* potassium tungstate (space group C2/m, No. 12): PET-MAD (a learned potential that was trained on r2SCAN), at its own relaxed structure and not DFT's formation energy from the elements -2.39 eV/atom [measured: formation enthalpy -1510.3 kJ/mol, or -2.2362 eV/atom]
* La10OSe14 (space group I4_1/acd, No. 142): r2SCAN formation energy from the elements -2.45 eV/atom
* neodymium ditelluride (space group P4/nmm, No. 129): r2SCAN+D3 formation energy from the elements -1.50 eV/atom
* Sc5Si3 (space group P6_3/mcm, No. 193): PBE0 formation energy from the elements -0.83 eV/atom [measured: formation enthalpy -719.1 kJ/mol (solute-solvent drop calorimetry at 1473 K)]
* IrAs3 (space group Im-3): rVV10 formation energy from the elements -0.34 eV/atom
* Be3Al2Si6O18 (space group P6/mcc): r2SCAN+rVV10 formation energy from the elements -3.11 eV/atom [measured: formation enthalpy -9007 kJ/mol (beryl, 298 K)]
* CdCl2-type nickel chloride (space group R-3m, No. 166): HSE06+D3 (remark: D3 may have made this false) formation energy from the elements -1.32 eV/atom [measured: formation enthalpy -75.5 kcal/mol, or -1.09 eV/atom (298 K)]
* SrMn2As2 (space group P-3m1): vdW-DF2 formation energy from the elements -0.62 eV/atom
* LiBO2 (space group P21/c): r2SCAN formation energy from the elements -2.54 eV/atom [measured: formation enthalpy -1032.2 kJ/mol (298.15 K)]
* A15 Nb3Al (space group Pm-3n): HSE06 formation energy from the elements -0.25 eV/atom [measured: formation enthalpy -77 kJ/mol (powder, 298 K, Knudsen effusion vapour pressure)]
* bismuth tellurochloride (space group P6_3mc, No. 186): r2SCAN formation energy from the elements -0.69 eV/atom [measured: formation enthalpy -165 kJ/mol (give or take 0.023, at 298 K, from vapour pressures)]
* BiSbTeSe2 (space group R3m, No. 160): BLYP (remark: it relaxed far from the starting structure) formation energy from the elements -0.26 eV/atom
* post-perovskite CaPtO3: BEEF-vdW formation energy from the elements -1.60 eV/atom
* strontium hexaboride (space group Pm-3m, No. 221): LAK formation energy from the elements -0.52 eV/atom [measured: formation enthalpy -0.312 eV/atom (298 K)]
* zirconium tetrachloride (space group P2/c, No. 13): SCAN formation energy from the elements -2.12 eV/atom [measured: formation enthalpy -980.5 kJ/mol (single crystal, 298 K)]
* zinc-blende mercury telluride: OFR2 formation energy from the elements -0.16 eV/atom [measured: formation enthalpy -7.6 kcal/mol, or -0.165 eV/atom (298 K)]